Computed values

rhombohedral Mn3SeO6 (space group No. 146) / PBEsol / calculated density 5.279 g/cm³ / mean NN distance 1.914 Å / lattice parameter a 5.183 Å / cell parameter along the c axis 13.79 Å / mean distance d_avg of the 6 nearest atoms from the Se site 2.048 Å
tetragonal vanadium disilicide (space group No. 139) / PBEsol / calculated density 4.743 g/cm³ / mean NN distance 2.542 Å / lattice parameter a 3.110 Å / cell parameter along the c axis 7.753 Å / mean distance d_avg of the 10 nearest atoms from the V site 2.554 Å; vs experiment: VSi2 (C40, P6222): density 4.71 g/cm³ (calculated from X-ray cell)
LaRu2P2 (space group I4/mmm) / PBEsol / calculated density 7.849 g/cm³ / mean NN distance 2.495 Å / lattice parameter a 4.016 Å / cell parameter along the c axis 10.57 Å / mean distance d_avg of the 4 nearest atoms from the Ru site 2.317 Å; vs experiment: a = 4.025, c = 10.662 Å (ThCr2Si2-type tetragonal, powder X-ray diffraction)
monoclinic VSnSSe3 (space group No. 6) / PBE+D3(BJ) / calculated density 5.546 g/cm³ / mean NN distance 2.491 Å / lattice parameter a 5.719 Å / cell length b 3.505 Å / cell parameter along the c axis 6.554 Å / lattice angle β of the conventional cell 91.74 degrees
trigonal Mg4GeHfO8 (space group No. 156) / PBEsol / calculated density 4.886 g/cm³ / mean NN distance 1.901 Å / lattice parameter a 6.035 Å / cell parameter along the c axis 5.132 Å / mean distance d_avg of the 4 nearest atoms from the Hf site 1.944 Å
AuPd2Sn (space group Ama2) / PBEsol / calculated density 13.30 g/cm³ / mean NN distance 2.773 Å / lattice parameter a 4.673 Å / cell length b 10.01 Å / cell parameter along the c axis 5.641 Å / mean distance d_avg of the 12 nearest atoms from the Pd site 2.856 Å
Sr2LaNbO6 (space group P4/mmm) / PBE / calculated density 5.085 g/cm³ / mean NN distance 2.266 Å / lattice parameter a 4.352 Å / cell parameter along the c axis 8.675 Å / mean distance d_avg of the 6 nearest atoms from the La site 2.265 Å
Nb2CN (space group R-3m) / PBE / calculated density 7.912 g/cm³ / mean NN distance 2.205 Å
rhombohedral silver(I) nitrate (space group No. 167) / PBE / calculated density 4.061 g/cm³ / mean NN distance 1.518 Å / lattice parameter a 5.213 Å / cell parameter along the c axis 17.71 Å / mean distance d_avg of the 6 nearest atoms from the Ag site 2.494 Å; vs experiment: a = 5.174, c = 17.018 Å (calcite type (NaNO3 structure), hexagonal cell, 483 K); AgNO3 (Pbca): density 4.4 g/cm³ (298 K)
NiCr2O4 (space group Fd-3m), -2.25% uniaxial strain along [001] / PBEsol / calculated density 5.450 g/cm³ / mean NN distance 1.946 Å / shortest Cr–neighbor distance in the first coordination shell 1.955 Å / distance from Cr to its farthest first-shell neighbor 1.965 Å / mean transverse strain ε_trans 0.917 %; vs experiment: unstrained NiCr2O4 (spinel, Fd-3m): density 5.27 g/cm³
cubic Li2AgBi (space group No. 221) / LDA / calculated density 7.699 g/cm³ / mean NN distance 2.774 Å / lattice parameter a 6.583 Å
rhombohedral Ta2CrC2 (space group No. 166), ferromagnetic (11-20) planes stacked antiferromagnetically / PBEsol / calculated density 12.56 g/cm³ / mean NN distance 2.111 Å
cubic barium titanium oxide (space group No. 221), (110)-plane biaxial strain: -3% / PBE / calculated density 6.236 g/cm³ / mean NN distance 2.129 Å / shortest O–neighbor distance in the first coordination shell 1.948 Å / distance from O to its farthest first-shell neighbor 1.997 Å / perpendicular strain ε_⊥ along the (110) normal 1.797 %; vs experiment: unstrained BaTiO3 (cubic, Pm-3m): density 6.02 g/cm³
rhombohedral SrCd (space group No. 166) / PBEsol / calculated density 4.469 g/cm³ / mean NN distance 3.352 Å / lattice parameter a 4.505 Å / mean distance d_avg of the 6 nearest atoms from the Sr site 3.352 Å
orthorhombic hafnium titanate (space group No. 59) / PBEsol / calculated density 7.848 g/cm³ / mean NN distance 1.975 Å / lattice parameter a 3.448 Å / cell length b 3.486 Å / cell parameter along the c axis 10.22 Å / mean distance d_avg of the 4 nearest atoms from the Ti site 1.947 Å; vs experiment: HfTiO4 (Pbcn): density 7.21 g/cm³
rhombohedral InBP2 (space group No. 160) / PBEsol / calculated density 4.359 g/cm³ / mean NN distance 2.118 Å / lattice parameter a 3.629 Å / cell parameter along the c axis 18.80 Å / avg. 1NN shell distance (P site) 2.115 Å
Cd3SiTe (space group Pmmm) / LDA / calculated density 6.933 g/cm³ / mean NN distance 2.747 Å / lattice parameter a 3.014 Å / cell length b 5.275 Å / cell parameter along the c axis 7.427 Å / avg. 1NN shell distance (Cd site) 2.856 Å
BaSrHfZrO6 (space group F-43m) / PBE / calculated density 6.694 g/cm³ / mean NN distance 2.260 Å / lattice parameter a 8.369 Å / mean distance d_avg of the 6 nearest atoms from the Zr site 2.102 Å
trigonal Ta3Cr3C4 (space group No. 156) / PBE / calculated density 11.00 g/cm³ / mean NN distance 2.097 Å / lattice parameter a 3.056 Å / cell parameter along the c axis 27.87 Å / avg. 1NN shell distance (Cr site) 2.069 Å
Zn4SnSe5 (space group I4/mmm) / PBEsol / calculated density 6.446 g/cm³ / mean NN distance 2.613 Å / lattice parameter a 3.849 Å / cell parameter along the c axis 26.96 Å / mean distance d_avg of the 6 nearest atoms from the Zn site 2.703 Å
trigonal InAlP2 (space group No. 156) / r²SCAN / calculated density 3.682 g/cm³ / mean NN distance 2.415 Å / lattice parameter a 4.007 Å / cell parameter along the c axis 6.609 Å / mean distance d_avg of the 4 nearest atoms from the P site 2.464 Å
orthorhombic CsGeClI2 (space group No. 47) / PBEsol / calculated density 4.545 g/cm³ / mean NN distance 3.014 Å / lattice parameter a 4.367 Å / cell length b 5.156 Å / cell parameter along the c axis 8.029 Å / mean distance d_avg of the 2 nearest atoms from the Ge site 2.578 Å
S (space group Pm-3m) / PBEsol / calculated density 3.259 g/cm³ / mean NN distance 2.537 Å / lattice parameter a 2.537 Å / mean distance d_avg of the 6 nearest atoms from the S site 2.537 Å; vs experiment: S (orthorhombic, Fddd): density 2.1 g/cm³
cubic Si5C3 (space group No. 215), (001)-plane biaxial strain: -1.5% / PBE / calculated density 2.931 g/cm³ / mean NN distance 1.986 Å / shortest C–neighbor distance in the first coordination shell 1.957 Å / distance from C to its farthest first-shell neighbor 1.964 Å / perpendicular strain ε_⊥ along the (001) normal 1.094 %
orthorhombic InGaAsBi (space group No. 25) / PBE / calculated density 6.180 g/cm³ / mean NN distance 2.660 Å / lattice parameter a 4.405 Å / cell length b 4.477 Å / cell parameter along the c axis 6.382 Å / mean distance d_avg of the 4 nearest atoms from the Bi site 2.830 Å
rhombohedral AgNbS3 (space group No. 161) / PBEsol / calculated density 5.025 g/cm³ / mean NN distance 2.364 Å / lattice parameter a 6.339 Å / cell parameter along the c axis 16.92 Å / mean distance d_avg of the 6 nearest atoms from the Ag site 2.620 Å
trigonal LiPO2 (space group No. 156) / PBE+D3(BJ) / calculated density 2.448 g/cm³ / mean NN distance 1.812 Å / lattice parameter a 3.489 Å / cell parameter along the c axis 4.499 Å / mean distance d_avg of the 4 nearest atoms from the P site 1.912 Å
monoclinic SiSn (space group No. 8) / r²SCAN / calculated density 4.540 g/cm³ / mean NN distance 2.492 Å / lattice parameter a 14.03 Å / cell length b 4.207 Å / cell parameter along the c axis 6.018 Å / lattice angle β of the conventional cell 115.0 degrees
wurtzite aluminium antimonide, from an initial WZ structure / PBE / calculated density 4.099 g/cm³ / mean NN distance 2.692 Å / lattice parameter a 4.389 Å / cell parameter along the c axis 7.223 Å / minimum pair distance r_min around Al sites 2.692 Å; vs experiment: AlSb (cubic, F-43m): density 4.26 g/cm³ (298 K)
hexagonal niobium diboride / PBE / calculated density 6.838 g/cm³ / mean NN distance 2.012 Å / lattice parameter a 3.109 Å / cell parameter along the c axis 3.324 Å / mean distance d_avg of the 12 nearest atoms from the Nb site 2.446 Å; vs experiment: density 6.97 g/cm³ (hexagonal), a = 3.1, c = 3.31 Å (C32)
tetragonal BST 50/50 (space group No. 123) / PBEsol / calculated density 5.681 g/cm³ / mean NN distance 2.119 Å / lattice parameter a 3.935 Å / cell parameter along the c axis 7.866 Å / mean distance d_avg of the 6 nearest atoms from the Ti site 1.967 Å
monoclinic Pt4Zn3Ga3 (space group No. 10) / PBE / calculated density 11.76 g/cm³ / mean NN distance 2.544 Å / lattice parameter a 5.300 Å / cell length b 4.259 Å / cell parameter along the c axis 7.419 Å / lattice angle β of the conventional cell 90.12 degrees